First-principles data

| crystal | symmetry | case | method | remark | result | observed |
|---|---|---|---|---|---|---|
| Fe2IrLiO8Rh2 | No. 96 | (001)-oriented surface | r²SCAN+U | - | surface energy 1.51 J/m² | - |
| B5Sc2Ti | No. 63 | (131)-oriented surface | r²SCAN | - | surface energy 2.60 J/m² | - |
| C2MoTc2 | No. 194 | - | r²SCAN | - | net spin moment 0.00 μB/atom | - |
| Ga4NbO8 | No. 12 | - | r²SCAN | - | largest site-resolved magnetic moment 0.26 μB; μ0M 0.00 T; min(E_non-FM) − EFM -22 meV per magnetic atom | - |
| CdI2-type germanium diiodide | No. 164 | - | r²SCAN+rVV10 | - | theoretical band-gap energy 2.19 eV | band gap = 2.59 eV (optical measurement) |
| In4SSe3 | No. 186 | - | r²SCAN+rVV10 | - | ρ 5.27 g/cm^3; E_compound − E_competing phases 8 meV atom⁻¹; cohesive energy of the solid 3.38 eV per atom | - |
| Y3Zn2Al2Ge4As | R3m | - | r²SCAN, with independent particles | - | extinction coefficient k of the film at 365 nm 2.65; 365 nm refractive index (RI) of the film 3.33 | - |
| BeRu4SiTi2 | No. 141 | (211)-oriented surface | r²SCAN | - | surface energy 2.65 J/m² | - |
| orthorhombic lead antimonate | No. 46 | - | GGA-PBEsol | - | net spin moment 0.00 μB/atom | - |
| CdO2Tl | No. 123 | - | r²SCAN | - | energy width ΔE of the transparent range above the lowest plasmon resonance 0.00 eV; width of the photon-energy range with indefinite permittivity 0.00 eV; C*ab 16; L* 46; color coordinate a* 14; b* color value (+ yellow, − blue) -9 | - |
| Ni4O5Zn | No. 12 | - | r²SCAN+U | - | theoretical band-gap energy 2.87 eV | - |
| F3O3Ta2 | No. 166 | element: Ta | r²SCAN, with a core hole | - | average Ta 4f7/2 binding energy (core-hole method) 24.93 eV; largest Ta 4f7/2 core-level shift between any two sites 0.00 eV | - |
| CsP3SnZn2 | No. 40 | - | r²SCAN | - | theoretical band-gap energy 0.34 eV | - |
| BCo2Ni | No. 62 | - | r²SCAN | - | enthalpy of formation -0.14 eV per atom | - |
| Mg11NiO12 | P4/mmm | - | harmonic phonons (r²SCAN+U, with PBEsol+U's Born charges) | - | r2SCAN+U frequency of the lowest zone-center optical mode (imaginary reported as negative) 79 1/cm; highest Γ-point phonon frequency without LO-TO splitting (r2SCAN+U) 707 1/cm; r2SCAN+U frequency of the lowest cell-doubling zone-boundary phonon (imaginary modes listed as negative) 40 1/cm; lowest phonon frequency ω_min in r2SCAN+U (negative if imaginary, otherwise set to 0) 0 1/cm; maximum phonon frequency ω_max calculated with r²SCAN+U 716 1/cm; average vibrational frequency from r2SCAN with a Hubbard U correction 395 1/cm | - |
| Al5Cu5Zn2 | No. 166 | - | r²SCAN | - | cell volume per atom 14.1 A^3/atom | - |
| Mg4VO5 | R-3m | temperature: 300 | Boltzmann equation in PET-OMat, on a structure that the potential relaxed and DFT didn't | without scattering by spins | average lattice thermal conductivity at 300 K from the Boltzmann transport equation with a machine-learned potential 20.21 W m⁻¹ K⁻¹; lattice contribution to the thermal conductivity at 300 K, maximum over all directions (Boltzmann transport, machine-learnt potential) 22.59 W m⁻¹ K⁻¹; κL along the lowest-κ direction at 300 K (MLIP, BTE) 15.44 W m⁻¹ K⁻¹; highest-to-lowest directional ratio of lattice thermal conductivity κl at 300 K obtained by solving the BTE with a machine learning potential (MLP) 1.46; orientation-averaged phonon thermal conductivity at 300 K excluding phonon-isotope scattering (BTE with MLIP force constants) 21.48 W m⁻¹ K⁻¹; MLIP lattice thermal conductivity in the a direction at 300 K from the phonon BTE 22.59 W m⁻¹ K⁻¹ | - |
| Cr2O16RbTlV6 | No. 1 | - | r²SCAN+U | - | modulus of rigidity (G) 62 GPa; Young's modulus 162 GPa | - |
| Sr2CdH4F2 | I4/mmm | - | r²SCAN, averaged at 300 K, over all directions | - | mean hole effective mass mh* 0.69 m₀ | - |
| Cl2Se2Zn3 | No. 115 | - | HSE06 | - | theoretical minimum direct energy gap 3.24 eV; ρ 3.98 g/cm^3; E_compound − E_competing phases 8 meV atom⁻¹ | - |
| As2In2K | No. 166 | - | vdW-DF3-opt2 | - | ρ 4.64 g/cm^3; E_compound − E_competing phases 44 meV atom⁻¹; total DOS at the Fermi energy 0.28 per eV per atom | - |
| MgSi8C8 | R-3m | - | TASK | - | theoretical smallest vertical gap minus fundamental gap at the TASK level 2.01 eV | - |
| O4ScY | No. 8 | - | r²SCAN | - | B0 172 GPa | - |
| N2WZn | No. 160 | - | r²SCAN | - | ρ 10.89 g/cm^3; E_compound − E_competing phases 16 meV atom⁻¹; cohesive energy of the solid 5.18 eV per atom; total DOS at the Fermi energy 0.02 per eV per atom | - |